cubic Tl4SiS4 (F-43m, cubic)
functional: DFT-PBE
density: 4.92 g/cm3
ΔE vs. competing phases: 105 meV/atom
cohesive energy (E_coh): 3.20 eV/atom
experiment: Tl4SiS4 (monoclinic): density 6.59 g/cm³ (calculated from lattice parameters, X-ray)

tetragonal BaAg2C4N4 (I4/mmm, tetragonal), compare: mixture
functional: DFT (LDA)
volume V calculated within the local density approximation (LDA): 18.10 Å³/atom
formation energy in the local density approximation: 0.062 eV/atom

hexagonal NiTiAs (P-62m, hexagonal), double counting: fixed, kelvin: 600
functional: PBEsol+DMFT at 600 K with a fixed double counting, paramagnetic
DMFT bandgap Eg in the PM phase: 0.0 eV
m*/m_DFT from DMFT: 1.3
Sommerfeld constant per formula unit calculated within DMFT: 9.5 mJ/(mol K²)
largest long-time local moment (z component, paramagnetic DMFT): 0.3 μB
maximum DMFT instantaneous local moment √⟨m_z²⟩: 1.66 μB

orthorhombic Mn2B (Fddd, orthorhombic)
functional: DFT-PBE
volume: 8.9 Å³/atom
experiment: Mn2B (I4/mcm): volume 9.29 Å³/atom (diffraction)

rhombohedral Co7Ac8TeO24 (R-3, rhombohedral)
functional: r2SCAN+U
formation energy per atom: -2.58 eV/atom

orthorhombic AlMnY (Imma, orthorhombic)
functional: r2SCAN+rVV10
volume: 19.9 Å³/atom

tetragonal PdRe2Ta14Se2 (I4/mmm, tetragonal)
functional: r2SCAN+rVV10
formation energy per atom: -0.31 eV/atom

orthorhombic Sn2NaCs (Pbca, orthorhombic)
functional: DFT-r2SCAN
calculated bandgap: 1.19 eV